Q: What does r²SCAN give for Ti2Co2GeTe in Pmc21?
A: The ρ_calc is 7.80 g/cc, the formation energy with respect to competing phases is 218 meV per atom, the energy of cohesion is 4.57 eV per atom and the total DOS at the Fermi energy is 0.25 per eV per atom.

Q: What does r²SCAN give for a (2-1-11) slab of Pt2Ge in P-3?
A: The surface energy σ is 1.2 J m⁻².

Q: What does r²SCAN give for Ce8BiTh3O24 in P3m1?
A: The ρ_calc is 8.06 g/cc, the formation energy with respect to competing phases is 33 meV per atom and the energy of cohesion is 6.92 eV per atom.

Task: estimate the r²SCAN result for a (21-31) slab of Ti5Si3C in P6_3/mcm.
Answer: surface energy σ 2.4 J m⁻²

Q: What does r²SCAN give for GeSi7 in P6_3mc?
A: The mean atomic volume is 20 Å^3/atom.

Q: What does r²SCAN give for LiAgZn4Al2O8 in Pm?
A: The compression modulus is 126 GPa.

Q: What does r²SCAN+U give for Sr2CoMoO6 in C2/m?
A: The formation enthalpy is -2.5 eV per atom.
Experimentally, Sr2CoMoO6 (I4/m) has a formation enthalpy of -2423 kJ/mol (powder, 298.15 K, drop solution calorimetry).

Task: estimate the r²SCAN result for Hf3Nb2Sb3 in C2/m.
Answer: compression modulus 142 GPa